{"compound": "CsPbCl3", "space_group": "Pm-3m, #221", "system": "fixed CsPbBr3 cell", "method": "PET-OMat-S (machine-learned potential)", "lowest optical phonon frequency at Γ (imaginary shown as negative) [1/cm]": -80.88}
{"compound": "Fe4Co3Ni", "space_group": "I4/mmm, #139", "system": "(100) plane strained biaxially by +1.2%", "method": "EAM (force field)", "atomic volume [Å^3/atom]": 11.6}
{"compound": "InB3N4", "space_group": "Imm2", "method": "SevenNet-l3i5 (machine-learned potential)", "remark": "doubtful: it includes the strain energy of another functional's geometry", "E_form [eV atom⁻¹]": -0.10}
{"compound": "ZrV4N5", "space_group": "Immm, #71", "system": "uniaxial [100] strain of -1.2%", "method": "DFT-PBEsol", "DOS within ~0.2 eV of E_F [states/eV per atom]": 0.712, "uniaxial stress (+ tensile, − compressive) [GPa]": -5.056}
{"compound": "hexagonal TaSi2", "method": "MACE-MPA-0 (machine-learned potential)", "atomic volume [Å^3/atom]": 14.5, "lab value": "volume 14.47 Å³/atom (diffraction)"}
{"compound": "Sc4Ga3AlN8", "space_group": "P3m1, #156", "method": "DFT-PBEsol", "theoretical direct band gap [eV]": 2.340}
{"compound": "MnIrGa2", "space_group": "P4/mmm", "method": "DFT-PBEsol", "cell length a [angstrom]": 2.874, "length of lattice vector c [angstrom]": 6.479, "density [g/cm^3]": 11.99, "average nearest-neighbor distance [angstrom]": 2.595, "shortest bond length from Ir to its first coordination sphere [angstrom]": 2.607, "maximum first-shell Ir–neighbour separation r_max [angstrom]": 3.240}
{"compound": "wurtzite ZnSe", "space_group": "P63mc", "method": "DFT (LDA)", "G_H [GPa]": 30.61, "E_VRH [GPa]": 80.32, "C11 [GPa]": 114.6, "C12 [GPa]": 54.49, "C13 [GPa]": 41.71, "lab value": "ZnSe (F-43m): shear modulus 29.1 GPa; ZnSe (zincblende, F-43m): Young's modulus 67 GPa"}
{"compound": "GeSi3O8", "space_group": "P3, #143", "method": "DFT-PBE", "atomic volume [Å^3/atom]": 16.7}
{"compound": "La2TiBiO6", "space_group": "R3, #146", "method": "DFT-PBE", "cell length a [angstrom]": 5.971, "length of lattice vector c [angstrom]": 16.00, "density [g/cm^3]": 6.358, "average nearest-neighbor distance [angstrom]": 2.129}
{"compound": "SnGe2Si3N8", "space_group": "C2", "system": "-0.8% biaxial strain in the (001) plane", "method": "PET-OMat-S (machine-learned potential)", "E(ε) − E(0) [meV/atom]": 1.801, "mean in-plane stress (negative in compression) [GPa]": -3.350}
{"compound": "PtIrSi2", "space_group": "P21/m", "method": "DFT (LDA)", "remark": "doubtful: it includes the strain energy of another functional's geometry", "E_form [eV atom⁻¹]": -0.77}